- fluorite-type CoSi2 (Fm-3m), (111) surface, 9.2 Å film: PBE work function 5.14 eV; vs measured: CoSi2 (Fm-3m): work function = 4.77 eV (photoemission in ultrahigh vacuum)
- Pb2PF (R-3m), S substituting for P, 12.5% S: rSCAN (remark: doubtful) density of states within about 0.4 eV of the Fermi level 0.140 states/eV per atom